{"formula": "orthorhombic K2RuSb2", "sg": "Ibam, No. 72", "xc": "DFT-r2SCAN", "atomic volume [Å3/atom]": 34.9}
{"formula": "orthorhombic ClOY", "sg": "Pmmn, No. 59", "xc": "optB86b-vdW", "atomic volume [Å3/atom]": 21.9, "experimental value": "ClOY (P4/nmm): volume = 16.75 Å³/atom (diffraction)"}
{"formula": "ilmenite-type MnO3Sn", "xc": "DFT-PBE", "atomic volume [Å3/atom]": 12.4, "experimental value": "volume = 12.02 Å³/atom (diffraction)"}
{"formula": "tetragonal F8Sr2U", "sg": "I4/mmm, No. 139", "xc": "r²SCAN+U", "atomic volume [Å3/atom]": 17.3}
{"formula": "tetragonal AgNaSnTe2", "sg": "P4/nmm, No. 129", "xc": "HSEsol", "atomic volume [Å3/atom]": 27.5}
{"formula": "monoclinic Ir4Si5", "sg": "P21/m, No. 11", "xc": "DFT-r2SCAN", "atomic volume [Å3/atom]": 14.5}
{"formula": "tetragonal IrNaRhSb2", "sg": "P4/nmm, No. 129", "xc": "DFT-r2SCAN", "atomic volume [Å3/atom]": 23.1}
{"formula": "Sc3PbB", "sg": "Pm-3m", "xc": "DFT-PBE", "atomic volume [Å3/atom]": 20.5, "experimental value": "volume = 19.75 Å³/atom (diffraction)"}
{"formula": "Sr2CoGa2O7", "sg": "P-421m", "xc": "DFT-HSE06", "atomic volume [Å3/atom]": 14.7}
{"formula": "orthorhombic KO5PTc", "sg": "Pna21, No. 33", "xc": "DFT-r2SCAN", "atomic volume [Å3/atom]": 14.0}
{"formula": "ZrTa5B4C4", "sg": "R-3m", "xc": "DFT-r2SCAN", "atomic volume [Å3/atom]": 10.5}
{"formula": "orthorhombic As3KSn3", "sg": "Pnma, No. 62", "xc": "r²SCAN+rVV10", "atomic volume [Å3/atom]": 29.0}
{"formula": "tetragonal CdNa2S4Si", "sg": "I-4, No. 82", "xc": "HSEsol", "atomic volume [Å3/atom]": 23.7}
{"formula": "monoclinic I2N2O6", "sg": "C2, No. 5", "xc": "r²SCAN+D4", "atomic volume [Å3/atom]": 20.8}
{"formula": "mullite-type Bi2Fe4O9", "xc": "r²SCAN+U", "atomic volume [Å3/atom]": 13.7, "experimental value": "volume = 13.43 Å³/atom (diffraction)"}
{"formula": "MnClF", "sg": "Pmn21", "xc": "r²SCAN+U", "atomic volume [Å3/atom]": 17.0}